Calculated properties

Task: estimate the PBEsol0 result for orthorhombic GeS (Pnma, orthorhombic) (shear strain of +3.6% between the [100] and [010] directions).
Answer: calculated smallest direct gap 2.385 eV
When unstrained GeS (Pnma) is measured, the smallest direct gap is 1.6 eV (single crystal, room-temperature absorption).

Task: estimate the PBE0 result for Hf1 O8 Ti3 (Cm, monoclinic) (biaxially strained by +1% in the (100) plane).
Answer: calculated smallest direct gap 4.747 eV

Task: estimate the AM05 result for Mg1 Pb4 S1 Se4 (I4/m, tetragonal) (pressure: 6 GPa).
Answer: calculated smallest direct gap 0.787 eV

Task: estimate the RS-DDH result for La2 Mg1 O6 Ti1 (R-3, rhombohedral).
Answer: calculated smallest direct gap 5.309 eV

Q: What does HSE06+D3 give for C1 O2 (R-3c, rhombohedral)?
A: The calculated smallest direct gap is 8.462 eV.

Q: What does HSE06 hybrid DFT give for TlSe-type InGaSe2 (I4/mcm, tetragonal) (ε_[110] = +1.6%, uniaxial)?
A: The calculated smallest direct gap is 0.362 eV, the energy relative to the unstrained cell is 0.658 meV/atom and the uniaxial stress, positive in tension is 0.499 GPa.

Q: What does evGW0@r2SCAN give for Se4 Te1 Zr1 (C2/m, monoclinic) (biaxially strained by +1.5% in the (100) plane)?
A: The calculated smallest direct gap is 1.029 eV.

Q: What does HSE03 give for LiRuO3 (R-3) (remark: doubtful: the gap is so narrow that the bands may be crossed or inverted)?
A: The calculated smallest direct gap is 0.171 eV.

Task: estimate the r2SCANh result for P2 Si1 Zn1 (Pna2_1, orthorhombic) (+1.5% [100] uniaxial strain, lateral dimensions fixed).
Answer: calculated smallest direct gap 2.471 eV and median energy of the optical transitions 5.394 eV
In the lab, unstrained P2 Si1 Zn1 (I-42d) shows a smallest direct gap of 2.96 eV (300 K, electroreflectance).

Task: estimate the GW (G0W0 from PBE) result for Si4Ge3Sn (Pmm2) (+1.5% biaxial strain in the (010) plane).
Answer: calculated smallest direct gap 0.831 eV

Task: estimate the HSE06 hybrid DFT result for Cu3 Lu3 S5 Se1 (P31m, trigonal) (shear strain of +1.5% between the [1-100] and [11-20] directions).
Answer: calculated smallest direct gap 3.002 eV, hole mass (harmonic mean over directions) 0.759 m_e, energy relative to the unstrained cell 0.633 meV/atom and shear stress 0.664 GPa

Task: estimate the GW (G0W0 from r2SCAN) result for Ge2 O5 Zn1 (C2/c, monoclinic).
Answer: calculated smallest direct gap 4.510 eV

Task: estimate the TPSS result for Mg2SnSiN4 (I-42m).
Answer: calculated smallest direct gap 1.802 eV

Task: estimate the DFT (PBEsol) result for Ba2 Bi1 Br1 (R-3m, rhombohedral) (biaxially strained by -1% in the (0001) plane).
Answer: calculated smallest direct gap 0.769 eV

Q: What does PBE0 give for Au1 Br4 Cl2 Cu1 Rb2 (I4/mmm, tetragonal) (pressure: 0.5 GPa)?
A: The calculated smallest direct gap is 1.704 eV.

Task: estimate the r2SCAN meta-GGA result for K1 Lu1 Te2 (R-3m, rhombohedral).
Answer: calculated smallest direct gap 2.723 eV

Q: What does revTPSS give for As1 Cl3 Hg3 (Pm, monoclinic)?
A: The calculated smallest direct gap is 0.616 eV.

Q: What does HSE06 hybrid DFT give for Al1 Cd2 N1 S2 (Cmc2_1, orthorhombic) (in the unit cell of Zn2AlNS2)?
A: The calculated smallest direct gap is 3.214 eV and the hole mass (harmonic mean over directions) is 0.568 m_e.

Q: What does HSE06 hybrid DFT give for B1 ZnO (ε_[111] = -1.5%, uniaxial)?
A: The calculated smallest direct gap is 3.876 eV, the energy relative to the unstrained cell is 1.724 meV/atom and the uniaxial stress, positive in tension is -3.774 GPa.
In experiments on unstrained ZnO (P63mc), the band gap is 3.37 eV (300 K).

Task: estimate the HSEsol result for Cu2 O5 Sr2 (Pbam, orthorhombic) (ε_[100] = +2.4%, uniaxial) (remark: doubtful).
Answer: calculated smallest direct gap 0.795 eV

Q: What does GW (G0W0 from r2SCAN) give for Pb2 S2 Se1 Zn1 (Cmc2_1, orthorhombic) (biaxially strained by -1.5% in the (001) plane)?
A: The calculated smallest direct gap is 2.150 eV.

Task: estimate the MS2 result for chalcopyrite ZnGeAs2 (I-42d) (+2% biaxial strain in the (100) plane).
Answer: calculated smallest direct gap 0.328 eV
In experiments on unstrained ZnGeAs2 (chalcopyrite, I-42d), the band gap is 1.16 eV.

Task: estimate the HSE06@PBE result for Cd1 F8 Mg3 (Cmmm, orthorhombic) (biaxially strained by +3% in the (100) plane).
Answer: calculated smallest direct gap 7.364 eV

Task: estimate the WC result for NaLa2TaO6 (P21/c).
Answer: calculated smallest direct gap 4.128 eV

Q: What does r2SCAN meta-GGA give for Hf1 Se1 Te1 (P3m1, trigonal) (remark: doubtful: the gap is so narrow that the bands may be crossed or inverted)?
A: The calculated smallest direct gap is 0.959 eV.

Q: What does HSE06+D3 give for C9F5N (P-1)?
A: The calculated smallest direct gap is 3.832 eV.

Task: estimate the MS-PBEl result for Br1 Cl1 Ga2 Te2 (Cm, monoclinic).
Answer: calculated smallest direct gap 1.571 eV

Task: estimate the HSEsol result for O2 Pb1 (I4_1/amd, tetragonal).
Answer: calculated smallest direct gap 1.671 eV

Q: What does DFT (PBEsol) give for Ca2Ga2O5 (Ima2) (+2% biaxial strain in the (001) plane, other dimensions held)?
A: The calculated smallest direct gap is 1.947 eV.

Task: estimate the r2SCAN meta-GGA result for Cu2 O2 Sr1 (I4_1/amd, tetragonal) (biaxially strained by +2% in the (001) plane).
Answer: calculated smallest direct gap 2.177 eV
Experimentally, unstrained Cu2 O2 Sr1 (I41/amd) has a band gap of 3.3 eV.

Q: What does r2SCAN meta-GGA give for SrB6 (Pm-3m) (remark: doubtful: the gap is so narrow that the bands may be crossed or inverted)?
A: The calculated smallest direct gap is 0.034 eV.
Experiment gives it a band gap of 1.15 eV (cubic hexaboride, single crystal, ARPES).

Task: estimate the HSE06 hybrid DFT result for CsPbBr3 (Cmcm) (-2% uniaxial strain along [100]).
Answer: calculated smallest direct gap 3.779 eV, energy relative to the unstrained cell 0.933 meV/atom and uniaxial stress, positive in tension -0.436 GPa